Calculated properties

crystal & symmetry & theory & elastic modulus C33 [GPa] & elastic modulus C44 [GPa] & elastic modulus C66 [GPa] & experimental value \\
\hline
ammonium chloride (NH4Cl) & #215 & vdW-DF-cx & 46.4 & 15.0 & 15.0 & - \\
AlB2-type ZrB2 & P6/mmm & DFT-HSE06 & 469 & 272 & 276 & C33 = 436 GPa (hexagonal), C44 = 248 GPa (hexagonal), C66 = 255.4 GPa (single crystal, 300 K, rectangular parallelepiped resonance) \\
normal spinel magnesium aluminate & - & revPBE+D3 & 260 & 144 & 144 & C44 = 153 GPa (298 K) \\
PbFCl-type barium chloride fluoride & - & rVV10 & 69.1 & 20.1 & 25.5 & C33 = 65.6 GPa (sound velocities), C44 = 20.4 GPa (sound velocities), C66 = 23.8 GPa (sound velocities) \\
chalcopyrite copper indium telluride & - & rev-vdW-DF2 & 60.6 & 25.7 & 26.4 & - \\
titanite-type CaSi2O5 & C2/c & RPBE & 321 & 37.1 & 85.7 & - \\
β-lead(II) fluoride & - & optB86b-vdW & 107 & 20.8 & 20.8 & C44 = 24.54 GPa (fluorite, single crystal) \\
chromium aluminum carbide MAX phase & #194 & DFT-PBE & 355 & 129 & 139 & - \\
α-Al2O3 & R-3c & r2SCANh & 517 & 154 & 172 & C33 = 498 GPa (trigonal, single crystal, 298 K, adiabatic), C44 = 147.4 GPa (sapphire, single crystal, 298 K, resonance), C66 = 168 GPa (corundum, single crystal, adiabatic) \\
rock salt barium selenide & #225 & vdW-DF2 & 77.4 & 15.4 & 15.4 & - \\
CsCl-type TiCo & - & AM05 & 221 & 61.6 & 61.6 & C44 = 68 GPa (rectangular parallelepiped resonance) \\
spinel cadmium chromium selenide & - & BEEF-vdW & 81.2 & 31.3 & 31.3 & - \\
spinel-type potassium tetracyanomercurate & - & revPBE & 17.7 & 3.2 & 3.2 & - \\
rock salt ytterbium monosulfide & #225 & OFR2 & 193 & 42.2 & 42.2 & - \\
alpha-magnesium bismuthide & #164 & revPBE+D3 & 80.9 & 21.2 & 15.4 & - \\
PbAlO(BO3) & Pnma & MS2 & 148 & 90.7 & 60.9 & - \\
rock salt calcium selenide & - & revPBE & 93.8 & 26.4 & 26.4 & - \\
rock salt calcium telluride & #225 & BEEF-vdW & 75.8 & 18.9 & 18.9 & - \\
cubic sodium sulphide & - & B3LYP & 56.3 & 18.6 & 18.6 & C44 = 21.3 GPa (antifluorite) \\
LiF & Fm-3m & PBE0 & 124 & 66.1 & 66.1 & C44 = 63.6 GPa (single crystal) \\
monticellite (calcium magnesium orthosilicate) & #62 & revTPSS & 219 & 60.7 & 48.7 & - \\
Ba & Im-3m & DFT-r2SCAN & 12.7 & 9.0 & 9.0 & C44 = 9.5 GPa (single crystal) \\
strontianite (SrCO3) & Pnma & optB86b-vdW & 106 & 37.9 & 27.0 & - \\
fluorite-type strontium chloride & #225 & optB88-vdW & 74.2 & 9.2 & 9.2 & C44 = 9.45 GPa (fluorite, single crystal, 300 K, ultrasonic) \\